DFT results

compound; symmetry; system; method; remark; result; experiment
trigonal ordered Ge0.75Sn0.25; No. 156; -; TM; doubtful: the cell isn't fully relaxed; density of states within about 0.2 eV of the Fermi energy 0.076 states/eV per atom; -
orthorhombic ordered AlAs0.6Sb0.4; No. 44; +3% equibiaxial strain in (001); r²SCAN; -; "lowest Γ-point phonon frequency excluding acoustic modes (imaginary reported as negative) 67.27 cm-1; κ_l,avg (300 K) 33.06 W/mK; directionally averaged lattice thermal conductivity at 300 K without isotope scattering 33.78 W/mK"; -
Mg3GeS4; I-42m; -; TM; -; electron effective mass 0.52 m_0; -
BaZnBO3F; P-6; +3% biaxial strain in the (11-20) plane; rev-vdW-DF2; -; theoretical minimum direct energy gap 3.919 eV; -
tetragonal Fr1 O4 Ta1 Tl2; No. 121; -; mBJ; -; hole effective mass m_h* harmonically averaged over directions 0.962 m_0; -
tetragonal S2 Se1 Sn4 Te1; No. 99; -; HSE06; doubtful: it includes the strain energy of another functional's geometry; ΔE_f -0.31 eV atom⁻¹; -
ZrNb2Mo3; P4/mmm; on the lattice of TiNb2Mo3; WC; -; theoretical E_gap 0.00 eV; -
monoclinic Pb6 S1 Se5; No. 12; -; GFN1-xTB (tight binding); without LO-TO splitting; highest Γ-point phonon frequency 235 cm-1; -
tetragonal Sb2 Sn2 Ti1 Zr1; No. 99; -; r²SCAN; -; average volume per atom 23.0 A^3/atom; -
monoclinic Hf1 Se5 Sn1 Te1 Zr1; No. 8; -; r²SCAN+D3(BJ); -; "density 6.197 g/cm³; mean NN distance 2.703 angstrom; a-axis lattice constant 14.38 angstrom; unit-cell edge length b 3.818 angstrom; unit-cell edge length c 9.267 angstrom; angle β between the conventional lattice vectors a and c 106.4 °"; -
tetragonal Al2 Ga1 In1 N4; No. 121; +2.4% equibiaxial strain in (001); PBEsol; -; average volume per atom 12.0 A^3/atom; -
orthorhombic As1 Ge2 P1 Ru4 Sr2; No. 38; -2% equibiaxial strain in (100); rev-vdW-DF2; -; density of states within about 0.2 eV of the Fermi energy 0.447 states/eV per atom; -
orthorhombic Hf2 Ta3 Ti6 Zr1; No. 65; using the Hf2ZrTa3Mn6 cell parameters; r²SCAN; without LO-TO splitting; highest Γ-point phonon frequency 279 cm-1; -
tetragonal Cu8 Ir1; No. 139; -; PET-OMat-S (machine-learned potential); -; ΔE_f 0.04 eV atom⁻¹; -
MnCo2Al; Fm-3m; -; r²SCAN; -; net magnetic moment μ 1.04 Bohr magnetons per atom; saturation moment per atom = 0.99 μB (polycrystal, 5 K, SQUID magnetometry)
orthorhombic Ga2 In4 P3 Sb3; No. 25; -; HSE06; -; electron effective mass 0.04 m_0; -
MoPt2-type WPt2; -; +3% equibiaxial strain in (001); PBEsol; -; "density of states within about 0.2 eV of the Fermi energy 0.571 states/eV per atom; average Fermi velocity 5.430 10⁵ m/s; E_strained − E_unstrained 49.78 meV per atom; mean biaxial stress (tension positive) 16.78 GPa"; -
trigonal Mo2 N5 Ta1 W2; No. 156; -; r²SCAN; -; density of states within about 0.2 eV of the Fermi energy 0.442 states/eV per atom; -
orthorhombic Ir1 Mn1 Ni1 V1; No. 47; -1% [100] uniaxial strain; r²SCAN; doubtful; average volume per atom 12.7 A^3/atom; -
InGa3AsBi3; Amm2; +1% biaxial strain in the (001) plane, other dimensions held; MACE-MPA-0+D3(BJ) (machine-learned potential); -; lowest Γ-point phonon frequency excluding acoustic modes (imaginary reported as negative) 32.70 cm-1; -
tetragonal As1 Ba4 Bi1 O1; No. 107; -; HSE06; -; "theoretical minimum direct energy gap 1.168 eV; hole effective mass m_h* harmonically averaged over directions 0.299 m_0"; -
tetragonal As2 Ge2 Ti1 Zr1; No. 99; -; HSE06; -; ΔE_f -0.71 eV atom⁻¹; -
Mg2Sc6O; Fm-3m; -; MS1; -; theoretical E_gap 0.00 eV; -
fluorite-type nickel disilicide; -; +3% [110] uniaxial strain; r²SCAN; -; "lowest Γ-point phonon frequency excluding acoustic modes (imaginary reported as negative) 297.4 cm-1; λ_e-ph 0.285; average distance an electron travels between collisions at 300 K 13.87 nm"; -